Calculated properties

ZrTiO4 (P-4m2) was studied in PW91, where its mean atomic volume equals 11 Å³ per atom.
orthorhombic Mo2 Re1 S8 W1 (Pmm2) was studied in PBE+D3(BJ), where its mean atomic volume equals 17 Å³ per atom.
As measured, unstrained Au5Sn (R32) has a volume of 17.88 Å³/atom (diffraction). ζ′-Au5Sn (+1.6% biaxial strain in the (10-10) plane) was studied in PBEsol, where its mean atomic volume equals 18 Å³ per atom.
In experiments on unstrained Mg2As2O7 (C2/m), the volume is 11.77 Å³/atom (diffraction). thortveitite-type Mg2As2O7 (C2/m) (+1.6% uniaxial strain along [100]) was studied in CHGNet 0.3.0 (machine-learned potential), where its mean atomic volume equals 12 Å³ per atom.
Within r²SCAN, HfTiS4 (P-4m2) is found to have a mean atomic volume of 19 Å³ per atom.
As measured, Mo1 P1 (P-6m2) has a volume of 14.35 Å³/atom (diffraction). Within r²SCAN, hexagonal Mo1 P1 (P63/mmc) is found to have a mean atomic volume of 14 Å³ per atom.
Within r2SCAN+SOC, LaIn3 (Pm-3m) is found to have a mean atomic volume of 27 Å³ per atom.
Within LDA, orthorhombic N3 Nb2 Ta1 (Immm) is found to have a mean atomic volume of 10 Å³ per atom.
Within SevenNet-l3i5 (machine-learned potential), monoclinic Au2 Co1 Ni1 Sn4 (C2/m) (-4.5% biaxial strain in the (001) plane) is found to have a mean atomic volume of 20 Å³ per atom.
Measurements on unstrained Se (P3221) find a volume of 27.10 Å³/atom (diffraction). trigonal Se (+1.6% uniaxial strain along [11-20]) was studied in optB88-vdW, where its mean atomic volume equals 27 Å³ per atom.
HfZrO4 (P-4m2) (-1.2% biaxial strain in the (001) plane) was studied in PBEsol, where its mean atomic volume equals 11 Å³ per atom.
hexagonal ordered W0.5Mo0.5Sb (P-6m2) was studied in rSCAN, where its mean atomic volume equals 20 Å³ per atom.
Within GFN1-xTB (tight binding), CSi5N8 (F-43m) is found to have a mean atomic volume of 8 Å³ per atom.
Within PBEsol, monoclinic Co1 Mn1 O8 W2 (P2) (-1.5% uniaxial strain along [001]) is found to have a mean atomic volume of 11 Å³ per atom.
cubic ordered Cd0.75Zn0.25S (P-43m) was studied in PBEsol+D3(BJ), where its mean atomic volume equals 23 Å³ per atom.
Within PBEsol, NbRuIrCo (Pmmm) is found to have a mean atomic volume of 14 Å³ per atom.
Within MACE-MPA-0 (machine-learned potential), rhombohedral Cd1 O3 Sn1 (R32) is found to have a mean atomic volume of 13 Å³ per atom.
CuSnO2 (P4mm) (-3.6% biaxial strain in the (001) plane) was studied in PBE+D3(BJ) (remark: doubtful), where its mean atomic volume equals 15 Å³ per atom.
GaAl2PAs2 (Imm2) was studied in PET-MAD-S 1.6 (machine-learned potential), where its mean atomic volume equals 22 Å³ per atom.
rhombohedral ordered Ge0.5Si5.5C (R3m) (-1.2% biaxial strain in the (0001) plane) was studied in PET-OMat-S (machine-learned potential), where its mean atomic volume equals 17 Å³ per atom.
Within PBEsol, Ti3Nb2N5 (Immm) (+1% biaxial strain in the (001) plane) is found to have a mean atomic volume of 10 Å³ per atom.
tetragonal As3 Mg2 Tl3 (P4mm) was studied in LDA, where its mean atomic volume equals 23 Å³ per atom.
trigonal Hf1 Te6 Ti1 Zr1 (P3m1) (-1.5% biaxial strain in the (0001) plane) was studied in PBE+D3(BJ), where its mean atomic volume equals 27 Å³ per atom.
L10 PtPd (+0.75% biaxial strain in the (001) plane) was studied in PET-OMat-S (machine-learned potential), where its mean atomic volume equals 15 Å³ per atom.